crystal & space group & system & functional & calculated bandgap [eV] & experiment \\
\hline
CaTlInCl4 & #8 & - & GW (G0W0@HSE06) & 5.09 & - \\
Fr4Au4Se3S & #44 & at 3 gigapascals & DD-RSH-CAM+SOC & 3.00 & - \\
TeO3 & R-3c & +1.6% uniaxial strain along [0001] & DFT-HSE06 & 2.79 & unstrained TeO3 (VF3-type rhombohedral (phase I, beta-TeO3), R-3c): band gap 3.25 eV (powder) \\
AuVO3 & R-3 & - & DD-RSH-CAM & 1.93 & - \\